1. Au (gold): r2SCAN incompressibility 155 GPa [lab value: bulk modulus 167 GPa (fcc, ultrasonic)]
2. ScH2F (space group P4/mmm, #123): PBE formation enthalpy -1.4 eV per atom
3. SrFeNO2 (space group P4/mmm, #123), pressurized to 5 GPa: SevenNet-l3i5 (machine-learned potential) V/N 12 Å³ per atom
4. YSc4N5 (space group C2/m): r2SCAN formation enthalpy -2.1 eV per atom
5. intermetallic WMn2Sn (space group Fm-3m, #225): PBE formation enthalpy 0.2 eV per atom
6. γ-nickel orthosilicate, +2.4% biaxial strain parallel to (111), zero out-of-plane strain: PBEsol largest local magnetic moment (spin contribution) 1.560 Bohr magnetons, mean in-plane stress (negative in compression) 10.76 GPa [lab value: unstrained Ni2SiO4 (Pnma): ordered moment 2.03 μB (for Ni, 2 K, neutron powder diffraction)]
7. HgZnTe2 (space group P3m1), -1.5% biaxial strain in the (0001) plane: Stillinger-Weber (force field) V/N 30 Å³ per atom
8. ferroelectric sodium nitrite: PBEsol largest O–ligand distance in the first coordination shell 1.267 Å
9. calcium vanadium chloride CaVCl5 (space group C2/c, #15): PBEsol largest local magnetic moment (spin contribution) 1.649 Bohr magnetons
10. potassium scandium tin oxide KScSn2O6 (space group Amm2, #38), pressurized to 10 GPa: r2SCAN a-axis length 7.920 Å, length of lattice vector b 5.531 Å, c-axis lattice parameter 5.702 Å, D_calc 5.551 g/cm3, ⟨dNN⟩ 2.064 Å, mean bond length between the Sn site and its 6 nearest neighbours 2.007 Å
11. lithium calcium indium oxide LiCa2InO4 (space group P4/mmm, #123): MACE-MPA-0 (machine-learned potential) formation enthalpy -2.1 eV per atom
12. SnSi4C5 (space group I-4m2), -0.75% biaxial strain in the (100) plane: PET-MAD-S 1.6 (machine-learned potential) V/N 11 Å³ per atom
13. Ga2NP (space group P-6m2): PBEsol+D3(BJ) (remark: doubtful) DOS within ~0.2 eV of EF 0.061 states/eV per atom
14. wurtzite magnesium telluride: PBE0@PBE computed direct band gap 3.967 eV [lab value: band gap 3.49 eV (β, wurtzite, direct)]
15. Na2KScF6 (space group Fm-3m): PBE V/N 18 Å³ per atom
16. CdO (cadmium oxide) (space group Fm-3m, #225): optB88-vdW (remark: doubtful) DOS within ~0.2 eV of EF 0.041 states/eV per atom
17. BiAsS3, two-dimensional crystal: revPBE computed bandgap energy 1.3 eV
18. Cs2IBr (space group P4/mmm, #123): PBEsol (remark: without LO-TO splitting) maximum zone-center phonon frequency (no LO-TO splitting) 78 1/cm
19. potassium lithium selenide KLiSe (space group P4/nmm, #129), +1.6% uniaxial strain parallel to [100]: PET-OMat-S (machine-learned potential) V/N 25 Å³ per atom [lab value: unstrained KLiSe (P4/nmm): volume 24.62 Å³/atom (diffraction)]
20. intermetallic CoCu (space group Cmmm, #65): PBE a-axis length 2.615 Å, length of lattice vector b 4.149 Å, c-axis lattice parameter 4.286 Å, D_calc 8.748 g/cm3, ⟨dNN⟩ 2.452 Å
21. magnesium vanadium nitride Mg4VN4 (space group P-43m, #215), biaxially strained by -2.4% in the (001) plane: LDA net magnetization 0.1 μ_B/atom
22. AuVO2 (space group R-3m), spins ferromagnetic: HSE06 net magnetization 0.3 μ_B/atom
23. tetragonal yttrium dicarbide: LDA DOS within ~0.2 eV of EF 0.250 states/eV per atom, mean Fermi speed 9.496 10⁵ m/s
24. BeY3PS4 (space group P-43m, #215): PBE0@PBE computed direct band gap 3.317 eV